Calculated properties

vdW-DF-cx gives TaGe (tantalum germanide) (space group P6_3/mmc) an electronic DOS in a window of about ±0.2 eV centered on the Fermi energy of 0.485 states/eV per atom.
r²SCAN predicts that SnSi5Ge6 (space group Pm) (+0.8% [100] uniaxial strain) has a cell length a of 6.963 Å, a unit cell dimension b of 3.977 Å, a lattice parameter c of 9.756 Å, a mass density of 4.271 g/cm^3, a mean nearest-neighbor separation of 2.413 Å and a shortest Si–neighbor distance in the first coordination shell of 2.369 Å.
LDA gives the Cu-Al compound CuAl (space group Pm-3m) an electronic DOS in a window of about ±0.2 eV centered on the Fermi energy of 0.325 states/eV per atom and a mean carrier speed at the Fermi energy of 9.017 10⁵ m/s.
PBE0@PBE predicts that BaAl2SnO6 (space group I-42m) (on the lattice of SrAl2SnO6) has a calculated E_gap of 3.24 eV.
r²SCAN predicts that the Ir-Ni-Cu-Al compound IrNi2Cu2Al5 (space group Cm) (-1% biaxial strain parallel to (001)) has an electronic DOS in a window of about ±0.2 eV centered on the Fermi energy of 0.344 states/eV per atom.
PBEsol gives rhombohedral Sb (3 GPa) a volume per atom of 28.2 Å³/atom. Measurements on Sb (R-3m) at ambient pressure find a volume of 29.99 Å³/atom (78 K, diffraction).
LDA+SOC predicts that Ti2TaVSi4 (titanium tantalum vanadium silicide) (space group Pmmm) (-0.75% [010] uniaxial strain) has an electronic DOS in a window of about ±0.2 eV centered on the Fermi energy of 0.564 states/eV per atom.
PET-OMAD-S (machine-learned potential) gives Ge5Si (space group Imm2) (remark: without LO-TO splitting) a top zone-centre optical mode of 379 1/cm.
HSEsol gives KNaCr2Se4 (potassium sodium chromium selenide) (space group C2/m) (antiferromagnetic order between adjacent (100) planes) a calculated E_gap of 1.74 eV.
PBE gives B4 MgSe a lowest ω_opt(Γ) (< 0 if imaginary) of 57.32 1/cm and an ε∞ (isotropic average) of 4.635. Experiment gives MgSe (rock-salt, Fm-3m) an electronic permittivity of 5.95.
PBE predicts that chalcopyrite CdSiAs2 (+3% biaxial strain parallel to (001)) (remark: doubtful: the gap is so narrow that the bands may be crossed or inverted) has a calculated lowest direct bandgap of 0.115 eV. Measurements on unstrained CdSiAs2 (chalcopyrite, I-42d) find a band gap of 1.6 eV (298 K).
PBEsol predicts that β-Ga2O3 (+2% [010] uniaxial strain) has an E_strain of 3.198 meV atom⁻¹ and a uniaxial stress (tension positive) of 4.977 GPa.
PBEsol gives CoPd (space group Pmmn) (+0.75% biaxial strain in the (010) plane) a first-shell Co bond distance (max.) of 2.951 Å and an ε⊥ (normal to the (010) plane) of -1.117 %.
PBE0@PBE gives ordered Mg0.75Cd0.25S (space group P-43m) (-1.5% biaxial strain parallel to (111)) a calculated lowest direct bandgap of 4.460 eV.
PBEsol gives the Ru-Co-Ni compound RuCoNi (space group P3m1) a calculated E_gap of 0.00 eV.
PBEsol predicts that AgW (space group Pm-3m) has an electronic DOS in a window of about ±0.2 eV centered on the Fermi energy of 1.230 states/eV per atom and a mean carrier speed at the Fermi energy of 3.849 10⁵ m/s.